DFT results

The (100) surface of Nb2IrSi2 (P4/mbm) (6.1 Å film) was studied in PET-OMat-S (machine-learned potential), where its E_surf equals 2.18 J/m^2.
SnGe2SiO8 (P2/m, No. 10) was studied in MACE-MPA-0+D3(BJ) (machine-learned potential), where its elastic-constant Debye temperature TD equals 717.5 K.
a Rb2TaCl6(111) slab (Fm-3m, No. 225) (11.5 Å thick) was studied in r²SCAN, where its workfunction equals 3.32 eV.
La3LuAl4O12 (Im-3m, No. 229) was studied in AM05 (remark: doubtful), where its orientationally averaged effective hole mass (harmonic average) equals 0.849 m0.
a Sr2ZrTiO6(100) slab (I4/m, No. 87) (5.6 Å thick) was studied in GGA-PBEsol, where its E_surf equals 1.00 J/m^2.
Within HSE, a substitutional Gd impurity at the Sc site (site 1 of 2) in cubic scandium(III) oxide (1 out of 16) is found to have a calculated largest energy gap near the Fermi level of 5.582 eV, a calculated energy separation between the highest filled and lowest empty states of 5.582 eV, a net spin magnetisation per cell of 7 μ_B and a highest spin magnetic moment among all atomic sites of 6.915 μ_B. Experimentally, undoped Sc2O3 (Ia-3) has a band gap of 6.3 eV.
a Ca2Ti3O8(110) slab (C2/m, No. 12) (10.4 Å thick) was studied in GGA-PBEsol, where its E_surf equals 0.89 J/m^2.
K2ZrTaO6 (Fm-3m, No. 225) was studied in r²SCAN, where its electronic density of states near the Fermi level (within about 0.4 eV) equals 0.477 states/eV per atom.
Within HSE, CrTe3Se8 (P-3m1, No. 164) is found to have a calculated band gap of 0.00 eV.
Within GGA-PBEsol, Sr2NiCu3Si2 (P3m1, No. 156) is found to have a B0 of 74 GPa.
Within GGA-PBEsol, Cs2K2ZnSb2 (R-3m, No. 166) is found to have a B0 of 12 GPa.
V5Al (Cmmm, No. 65) was studied in GGA-PBEsol (remark: without LO-TO splitting), where its top zone-centre optical mode equals 390 cm^-1.
Within PET-OMAD-S (machine-learned potential), the (11-20) surface of MgS2 (R-3m) (9.8 Å film) is found to have an E_surf of 0.65 J/m^2.
S substituting for Se in a sheet of GaSe (1 in 18) was studied in GGA-PBEsol, where its calculated largest energy gap near the Fermi level equals 2.096 eV and its calculated energy separation between the highest filled and lowest empty states equals 2.096 eV.
Within HSE, a SrNiGe2(100) slab (Cmmm, No. 65) (8.3 Å thick) (remark: doubtful: it includes the strain energy of another functional's geometry) is found to have an E_surf of 0.88 J/m^2.
Within HSE, YInSe3 (P21/m, No. 11) is found to have a calculated smallest valence-to-conduction band gap at the same k-point of 2.254 eV.
V11Ir (C2/m, No. 12) was studied in SOGGA, where its electronic density of states near the Fermi level (within about 0.4 eV) equals 1.259 states/eV per atom.
Within PBEsol+DMFT, a substitutional Co impurity in alpha-chromium metal (3.12% Co doping) is found to have a largest lasting magnetic moment of any d shell in the paramagnetic regime of 0.642 μ_B and a maximum instantaneous local moment of a d shell of 1.948 μ_B.
Within r²SCAN, Ta4Cr3WN4 (I4mm, No. 107) is found to have an enthalpy of formation of -0.81 eV per atom.
A neutral N monovacancy (site 1 of 2) in ScTi5N6 (C2/m, No. 12) (periodic cell with 36 atoms) was studied in GGA-PBEsol, where its electronic density of states near the Fermi level (within about 0.4 eV) equals 0.386 states/eV per atom.
Within r²SCAN, a substitutional Cd impurity at the Mn site in MnNi3 (P63/mmc, No. 194) (1 out of 6) is found to have a lattice parameter a of 5.074 Å, a cell length c of 4.118 Å, an average bond length at the dopant site (12 nearest neighbors) of 2.586 Å and a relative variation of the volume per atom of 1.993 %.
MnRh2Al3 (P4/mmm) was studied in PET-OMat-S (machine-learned potential), where its enthalpy of formation equals -0.80 eV per atom.
A nanosheet of MnPt3O8 (R-3m, No. 166) (1-layer slab) was studied in r2SCAN+rVV10 (remark: not the ground state), where its highest spin magnetic moment among all atomic sites equals 2.769 μ_B.
Within HSEsol, a nanosheet of HfSSe (P21/m, No. 11) (1-layer slab) is found to have a calculated band gap of 1.45 eV.